Calculated properties

ordered Sn₀.₂₅Si₀.₇₅O₂ in C2/m, at 3 GPa by WC => mean electron effective mass 0.39 electron masses
Mo1 O12 Se3 in P4 by PBEsol (remark: doubtful: the gap is so narrow that the bands may be crossed or inverted) => computed smallest direct gap 0.222 eV
Al2AsSb in Pmn21 by PBEsol (remark: without LO-TO splitting) => highest zone-center phonon frequency 359 cm⁻¹
In3 Lu1 in Pm3̄m by LDA => lattice constant a 4.468 Å, density 9.671 g/cm³, mean distance to the nearest neighbour 3.159 Å [measured: a = 4.553 Å (diffraction)]
Ni3 Pt1 Si4 in P4mm by r2SCAN => density of states within about 0.2 eV of the Fermi level 0.287 states/eV per atom
ordered CdS₀.₇₅Se₀.₂₅ in Pmm2 by Stillinger-Weber (force field) => volume 25.5 Å³ per atom
Al3Nb3N8 in P-6 by SevenNet-l3i5 (machine-learned potential) => shear modulus (Hill average) 33.28 GPa, Young's modulus (Hill average) 92.21 GPa, elastic constant C11 165.3 GPa, elastic constant C12 117.5 GPa, elastic constant C13 102.9 GPa, elastic constant C33 240.6 GPa
ordered Ge₀.₂₅Si₀.₇₅O₂ in C2/m by MACE-MPA-0 (machine-learned potential) => volume 8.5 Å³ per atom
ordered PbTe₀.₅S₀.₅ in R3̄m, -1.5% biaxial strain in the (0001) plane by PET-OMat-S (machine-learned potential) (remark: without LO-TO splitting) => highest zone-center phonon frequency 161 cm⁻¹
Rh2AgCu3 in Pm by PBEsol => mean distance from the Rh site to its 12 nearest neighbours 2.654 Å
Bi2 S3, freestanding sheet by r2SCAN => mean electron effective mass 0.16 electron masses
C5 Ge1 Si6 in P31m, +3% uniaxial strain along [11-20], other dimensions held by PBE => mean electron effective mass 0.32 electron masses
Pt2Ir2SiGe3 in Pm by MACE-MPA-0 (machine-learned potential) => bulk modulus 180 GPa
Cl2 H1 Na1 Zn1 in Pmmm, at 20 GPa by LDA (VWN) => computed band gap 1.76 eV
ordered AlP₀.₇₅As₀.₂₅ in Amm2 by PET-OMat-S (machine-learned potential) => bulk modulus 79 GPa
MgZn7Te8 in Pm, +2.4% uniaxial strain along [100] by PBEsol => hole mass (harmonic mean over directions) 0.233 m_e, energy relative to the unstrained cell 2.873 meV/atom, uniaxial stress, positive in tension 1.397 GPa